## ordered Ba0.5Ca0.5Mg2Bi2 [P2/m]
hybrid DFT (HSE06) results
calculated smallest direct band-gap energy Eg,dir: 0.95 eV

## SnTiO4 [Cmmm]
hybrid DFT (HSE06) results
calculated smallest direct band-gap energy Eg,dir: 3.47 eV
volumetric mass density: 5.72 g/cm³
formation energy ΔEcp relative to the most competing phases: 33 meV/atom

## Ge19Sb4I4 [P-43n]
hybrid DFT (HSE06) results
calculated smallest direct band-gap energy Eg,dir: 1.75 eV

## WLi4O5 [I4]
r²SCAN+U results
calculated smallest direct band-gap energy Eg,dir: 3.85 eV
experimental value: WLi4O5 (P-1): optical gap = 4.12 eV (powder, absorption onset in UV-Vis diffuse reflectance)

## RbAlF4 [Amm2]
hybrid DFT (HSE06) results
calculated smallest direct band-gap energy Eg,dir: 9.51 eV

## HgBr2 [P-3m1]
hybrid DFT (HSE06) results
calculated smallest direct band-gap energy Eg,dir: 2.82 eV
experimental value: HgBr2 (Cmc21): band gap = 3.6 eV (diffuse reflectance)

## SnCs2P2 [Ibam]
hybrid DFT (HSE06) results
calculated smallest direct band-gap energy Eg,dir: 2.36 eV

## BaK2SbH [P4/mmm]
r²SCAN+rVV10 results
calculated smallest direct band-gap energy Eg,dir: 1.00 eV

## Ti3LaBaRbO9 [Cm]
hybrid DFT (HSE06) results
calculated smallest direct band-gap energy Eg,dir: 3.77 eV

## AcCsSe2 [R-3m]
hybrid DFT (HSE06) results
calculated smallest direct band-gap energy Eg,dir: 3.39 eV

## SnBeF4 [C2/c]
r²SCAN+rVV10 results
calculated smallest direct band-gap energy Eg,dir: 2.66 eV

## NbAlY2O7 [Cm]
hybrid DFT (HSE06) results
calculated smallest direct band-gap energy Eg,dir: 5.81 eV

## As2O2S [Pmn21]
hybrid DFT (HSE06) results
calculated smallest direct band-gap energy Eg,dir: 4.10 eV

## barium lutetium tantalate [Fm-3m]
DFT (r2SCAN) results
calculated smallest direct band-gap energy Eg,dir: 3.97 eV

## HgAs2O6 [P-31m]
DFT (r2SCAN) results
calculated smallest direct band-gap energy Eg,dir: 2.23 eV

## CuAlBr4 [P-42c]
hybrid DFT (HSE06) results
calculated smallest direct band-gap energy Eg,dir: 4.08 eV
experimental value: optical gap = 4.39 eV (powder, diffuse reflectance onset)